Simulation summary

[PBEsol] Mg2Zn2CdO5 (space group Cm) (remark: doubtful): hole effective mass (harmonic mean over directions) = 0.643 m0
[PBE+D3(BJ)] GaSe (space group P-6m2): lattice constant a = 3.782 angstrom, c-axis lattice parameter = 15.90 angstrom [experimental value: a = 3.755 Å]
[PBEsol] Ge2STe (space group Cm), (010) surface, 4.0 Å film: average nearest-neighbor distance = 2.522 angstrom, film thickness measured between the outermost atomic centers = 2.219 angstrom, minimum atomic pair distance r_min = 2.421 angstrom
[r2SCAN] Si6GeC3Sn2 (space group Cm) (remark: doubtful): N(E) within ~0.4 eV of E_F = 0.092 states/eV per atom
[MACE-MPA-0 (machine-learned potential)] TiSnSe4 (space group C2/m) (remark: doubtful: it includes the strain energy of another functional's geometry): E_form = -0.7 eV/atom
[optB88-vdW] SrPd2Ge2 (space group I4/mmm), (100) facet, thickness t = 4.4 Å: work function = 3.5 eV
[PBE] Al2NP (space group Cm), neutral missing P atom, (10-10) biaxial strain ε = -2.25% (indexed on the ordered crystal's axes), 32 atoms per cell, elemental reference states: energy of formation = 1.2 eV
[HSE06@PBE] SrMg2CS (space group P3m1): calculated largest spacing between adjacent energy levels near the Fermi level = 1.798 eV, calculated electronic gap between occupied and empty levels = 1.798 eV
[PET-OMat-S (machine-learned potential)] B2NP (space group P3m1), (11-20) facet, thickness t = 8.6 Å: surface energy σ = -0.1 J/m^2
[r2SCAN] Laves phase RbBi2, Cs-for-Rb substitution, 1 out of 8: lattice constant a = 9.644 angstrom, average bond length at the dopant site (16 nearest neighbors) = 4.069 angstrom, relative change in volume per atom = 0.604 %
[PBEsol] niobium, (110) facet, thickness t = 11.7 Å: N(E) within ~0.2 eV of E_F = 1.437 states/eV per atom
[HSE06] gallium(III) sulfide (space group Imm2), (100) facet, thickness t = 7.3 Å: calculated band gap E_g = 3.4 eV [experimental value: bulk Ga2S3 (α): optical gap 3.42 eV (77 K)]
[r2SCAN] TaNbCN (space group P3m1): N(E) within ~0.4 eV of E_F = 0.378 states/eV per atom
[r2SCAN] RuB2 (space group Pmmn), (100) surface, 8.6 Å film: surface energy σ = 2.7 J/m^2
[PBEsol] Si7C (space group P-43m): E_form = 0.2 eV/atom
[PBEsol] Sn3Si3N8 (space group P-6), Bi-for-Si substitution, 1 out of 6: calculated electronic gap between occupied and empty levels = 0.000 eV